PBEsol predicts that HfZrO₄ (HZO) in Pmmn, no. 59 (under biaxial strain of -3% in the (001) plane) has a lattice parameter a of 3.462 angstrom, a lattice parameter b of 3.462 angstrom, a cell parameter along the c axis of 10.47 angstrom, a density of 8.834 g cm⁻³, a mean distance to the closest neighbouring atom of 2.037 angstrom and a distance from hafnium to the closest atom in its first coordination shell of 2.031 angstrom.
PBEsol gives a nanosheet of Ga₂Te₃ (gallium(III) telluride) a mean distance to the closest neighbouring atom of 2.750 angstrom, a vertical height h between the lowest and highest atoms of 6.676 angstrom, a lattice parameter a of 3.943 angstrom and a ⟨d⟩ from the Ga site to its 6 NNs of 2.828 angstrom.
PBE gives TbCrB₂ in Imma, no. 74 a lattice parameter a of 4.036 angstrom, a lattice parameter b of 5.253 angstrom and a cell parameter along the c axis of 10.14 angstrom.
r²SCAN predicts that L12 Pd3Fe in Pm-3m has a mean density of states in a window of roughly ±0.2 eV centred on EF of 0.608 states/eV per atom, a mean magnitude of the group velocity on the Fermi surface of 3.939 10⁵ m/s, a spin polarisation of the electronic states near the Fermi level of -48.35 % and a largest on-site spin moment of 3.480 Bohr magnetons. As measured, it has an ordered moment of 2.7 μB (Cu3Au type, for Fe).
PBE predicts that HfSiO₄ (hafnium silicate) in F-43m, no. 216 (remark: doubtful) has a volume per atom of 23.5 A^3/atom. Experiment gives HfSiO4 (I41/amd) a volume of 10.73 Å³/atom (diffraction).
PBE+D3(BJ) predicts that WMoSe4 in C2/m (-4.5% uniaxial strain along [010]) has a calculated bandgap of 0.84 eV. As measured, Mo0.5W0.5Se2 (monolayer, P63/mmc) has an optical gap of 1.57 eV (monolayer, 300 K, photoluminescence).
GW (G0W0 from PBE) gives GeSi₅C₆ in P31m, no. 157 (under biaxial strain of +0.5% in the (10-10) plane) a calculated bandgap of 3.13 eV.
HSE06@PBE gives CaFCl in F-43m (on the lattice of PbFCl) a calculated bandgap of 7.31 eV.
PBEsol gives GaAl₃N₄ in Pm, no. 6 (uniaxial strain ε = +2.4% along [100]) a ΔE vs. the undeformed cell of 5.822 meV per atom and an axial stress under uniaxial loading (tensile positive) of 7.396 GPa.
HSE06 predicts that a sheet of Sn2SiGeSe8 has an electron affinity (EA) of 5.55 eV.
PBEsol gives cubic perovskite CsHgF₃ (under biaxial strain of +1.2% in the (001) plane) a calculated minimum direct energy gap of 2.481 eV.
HSE06 predicts that PbCl₂ (lead chloride) in Fm-3m, no. 225 has a calculated minimum direct energy gap of 5.220 eV. Experimentally, PbCl2 (orthorhombic, Pnma) has a band gap of 4.86 eV (5 K, from n=1 and n=2 excitons, assumed hydrogenic, exciton series).
LDA gives CsCl-type LuMg a calculated bandgap of 0.00 eV.
PBE gives a nanosheet of ScSbSTe₂ (remark: doubtful) an ionization potential of 4.47 eV.
PBEsol gives In₂GaN₃ in Cm, no. 8 (under biaxial strain of -1% in the (010) plane) (remark: doubtful: the gap is so narrow that the bands may be inverted) a hole conductivity effective mass (directional harmonic mean) of 0.123 m₀.
rev-vdW-DF2 predicts that BaCdOTe in Cmcm has a calculated minimum direct energy gap of 0.791 eV.
PBEsol gives Sc3AlN4 in Pmmm a volume per atom of 10.5 A^3/atom.
HSEsol predicts that Sn2S3Se in Cm (Cm order) has a calculated bandgap of 1.67 eV.
r²SCAN predicts that Sc₂InGaO₆ in R3, no. 146 has a hole conductivity effective mass (directional harmonic mean) of 1.504 m₀.
LDA predicts that wurtzite AlN in P63mc (+0.8% uniaxial strain along [0001]) has an electron effective mass m* of 0.31 m₀.
PBE predicts that SrCu₄CTe in R3m, no. 160 has a calculated bandgap of 0.00 eV.
MACE-MPA-0 (machine-learned potential) gives Cd4Be2S3Se3 in P3m1 a lowest zone-centre optic mode frequency (negative when imaginary) of 26.51 cm^-1.
PBE predicts that SnSiO₄ in I4₁md, no. 109 (uniaxial strain ε = +0.5% along [001]) has a hole conductivity effective mass (directional harmonic mean) of 1.452 m₀, a ΔE vs. the undeformed cell of 0.332 meV per atom and an axial stress under uniaxial loading (tensile positive) of 2.135 GPa.
PBEsol gives CdZnSSe in P3m1, no. 156 (uniaxial strain ε = +2.4% along [0001]) a hole conductivity effective mass (directional harmonic mean) of 0.219 m₀, a ΔE vs. the undeformed cell of 3.770 meV per atom and an axial stress under uniaxial loading (tensile positive) of 2.252 GPa.